Mg6RhAg [C2/m, #12] by DFT-r2SCAN => unit-cell parameter a 6.474 Å, b-axis lattice constant 6.508 Å, cell length c 7.968 Å
RuTlF6(11-20) surface [R-3m, #166], 15.5 Å thick layer by SCAN+rVV10 => net spin moment 0.4 μ_B/atom
CaMgW2O8 [I-4, #82] by DFT-r2SCAN (remark: doubtful: the cell is unstable against strain in DFT) => G_VRH 17.80 GPa, E_VRH 50.23 GPa, ν_VRH 0.411
LaCu2Bi2S2O4 [C2/m, #12], B substituting for S, 1 in every 8 substituted by SG4 => density of states N(E) averaged over approximately E_F ± 0.4 eV 0.223 states/eV per atom
PtFeO2(11-20) surface [R-3m, #166], 8.3 Å thick layer by DFT-r2SCAN => calculated band gap 0.0 eV
thortveitite-type Lu2Si2O7 by r2SCAN-L => mean atomic volume 13 Å³/atom [measured: volume = 12.51 Å³/atom (293 K, diffraction)]
Ru2Ag3Cu3 [C2/m] by HSE12 => density of states N(E) averaged over approximately E_F ± 0.4 eV 0.474 states/eV per atom
keatite (SiO2) [P4_32_12, #96], Ag substituting for Si (site 1 of 2), 1 in every 12 substituted by vdW-DF-C09 => net μ_spin per cell 1 Bohr magnetons, highest spin moment of any atom 0.203 Bohr magnetons